Simulation summary

potassium hexabromoselenate(IV) (#225), +2.25% biaxial strain in (001), no Poisson relaxation
functional: DFT-PBE
calculated energy gap: 1.61 eV

SbBiSeTe2, nanosheet
functional: DFT-HSE06
calculated energy gap: 1.16 eV

tin(II) oxide (#186)
functional: rVV10
calculated energy gap: 1.23 eV
lab value: SnO (P4/nmm): band gap = 0.7 eV

Mg3ZnF8 (Cmmm)
functional: LDA (VWN)
calculated energy gap: 5.40 eV

CsGaOSe (#25)
functional: rSCAN
calculated energy gap: 0.00 eV

GeSi5N8 (#82), ε_biax = +1% in the (110) plane
functional: DFT-r2SCAN
calculated energy gap: 4.11 eV

BaTiSe2H2 (#25)
functional: DFT-PBEsol
calculated energy gap: 0.60 eV

WTi2SnS8 (C2/m), +1% uniaxial strain along [001]
functional: vdW-DF-cx
calculated energy gap: 0.00 eV

Al2PSb (#160), at a pressure of 0.5 GPa
functional: HSEsol
calculated energy gap: 1.05 eV

Ba2YTaF12 (C222)
functional: PBE0@PBE
calculated energy gap: 8.13 eV

titanium(III) nitride, uniaxial strain ε = -2.4% along [111]
functional: TPSS
calculated energy gap: 0.00 eV
lab value: unstrained TiN (rock-salt (B1), Fm-3m): band gap = 0 eV (a metal, no gap)

BaNa2S2 (P-3m1), on the lattice of BaAg2S2
functional: r²SCAN+D3(BJ)
calculated energy gap: 3.42 eV